optB88-vdW gives CdIn2SiO6 (R3, no. 146) a theoretical electronic band gap of 1.1 eV.
r²SCAN predicts that KTlSr2Br6 (R3, no. 146) has a theoretical electronic band gap of 4.6 eV.
PBEsol+DMFT gives Y3CoAl3Si2 (P-62m, no. 189) a theoretical electronic band gap of 0.0 eV.
rMS-RPBEl predicts that Rb2HOBr (P21/m) (-0.5% uniaxial strain along [001]) has a theoretical electronic band gap of 4.0 eV.
r²SCAN predicts that Mg7CdO8 (Cmmm, no. 65) has a theoretical electronic band gap of 3.4 eV.
PBEsol predicts that Pd3B2 (R-3c, no. 167) has a theoretical electronic band gap of 0.0 eV.
HSE06 predicts that MgCd3 (I4/mmm, no. 139) has a theoretical electronic band gap of 0.0 eV. In experiments on MgCd3 (DO_19, P63/mmc), the band gap is 0 eV (a metal, no gap).
r2SCAN+SOC gives In2Ga2PSbAs2 (Pm, no. 6) (on the lattice of In2Al2PSbAs2) (remark: doubtful: the gap is so narrow that the bands may be crossed or inverted) a theoretical electronic band gap of 0.1 eV.
SCAN gives In2AsSb (P-4m2) a theoretical electronic band gap of 0.0 eV. As measured, InAs0.50Sb0.50 (alloy, zinc blende, F-43m) has a band gap of 0.11 eV (film, 5 K, magneto-infrared transmission).
r²SCAN gives Cd2Zn3S2Se3 (R3m, no. 160) (+1% biaxial strain in the (11-20) plane) a theoretical electronic band gap of 1.1 eV.
DD-RSH-CAM predicts that SrCa3S4 (R-3m, no. 166) has a theoretical electronic band gap of 4.2 eV.
HSE06 predicts that K3Na6As2P (Immm, no. 71) (+1.5% biaxial strain in the (010) plane) has a theoretical electronic band gap of 1.2 eV.
PBEsol gives InAl4P4Sb (R3m) a theoretical electronic band gap of 0.2 eV.
MS0 gives ZrWTi2 (Fm-3m, no. 225) a theoretical electronic band gap of 0.0 eV.
HISS gives Pt3Ni2Au (P4/mmm, no. 123) (at 10 GPa) a theoretical electronic band gap of 0.0 eV.
r2SCAN+SOC gives InAl3Ga3P4Sb3 (Cm, no. 8) (+3% biaxial strain in the (001) plane, other dimensions held) a theoretical electronic band gap of 0.5 eV.
r2SCAN+D3(BJ) predicts that Zr3S2Se4 (P-3m1, no. 164) has a theoretical electronic band gap of 0.6 eV.
HSE06 predicts that Mg2Cd3S4Se (Imm2, no. 44) (-0.75% biaxial strain in the (001) plane) has a theoretical electronic band gap of 2.6 eV.
HSE06 predicts that HfV2N (P4/nmm, no. 129) has a theoretical electronic band gap of 0.0 eV.
rVV10 predicts that Zr2SSeTe2 (P3m1, no. 156) (-1% biaxial strain in the (0001) plane) has a theoretical electronic band gap of 0.0 eV.
M11 gives Ca2SnSe3 (P-3m1, no. 164) (on the lattice of Ca2SnS3) a theoretical electronic band gap of 5.7 eV.
mBJ gives TlBiCl6 (P312, no. 149) a theoretical electronic band gap of 2.9 eV.
HSE06 gives MgGa2Te4 (P-42m) a theoretical electronic band gap of 1.5 eV.
HSE06 predicts that In2Ga2P3As (Cmm2, no. 35) has a theoretical electronic band gap of 1.5 eV.